Computed values

As1 In3 N2 [No. 156] by PW91 -> density of states within about 0.2 eV of the Fermi level 0.163 states/eV per atom
Ru2IrNi [P3m1] by DFT (PBEsol) (remark: without LO-TO splitting) -> top optical phonon 276 cm⁻¹
B1 Ga1 P1 Sb1 [No. 156], +2% biaxial strain in the (0001) plane by PET-OMAD-S (machine-learned potential) -> volume 19.6 Å³ per atom
hexagonal TiB2, -4.5% biaxial strain in the (0001) plane by RPBE -> volume 8.1 Å³ per atom [measured: unstrained TiB2 (P6/mmm): volume = 8.59 Å³/atom (diffraction)]
RuRh [P4/mmm] by MACE-MPA-0 (machine-learned potential) -> energy of mixing from Rh and Ru in the Fm-3m structure 12.04 meV/atom
hafnium tantalum carbide (HfTaC2) [No. 123], 1 + 1 superlattice by PET-OMat-S (machine-learned potential) -> volume 11.8 Å³ per atom
3R-CaSi2 [No. 166], at 1 GPa by DFT (r2SCAN) -> volume 22.1 Å³ per atom [measured: CaSi2 (P-3m1) at ambient pressure: volume = 22.25 Å³/atom (diffraction)]
zinc-blende CdSe, at 1 GPa by GW (G0W0 from PBE) -> theoretical smallest direct gap 1.328 eV [measured: CdSe (zincblende, F-43m) at ambient pressure: band gap = 1.7 eV (300 K)]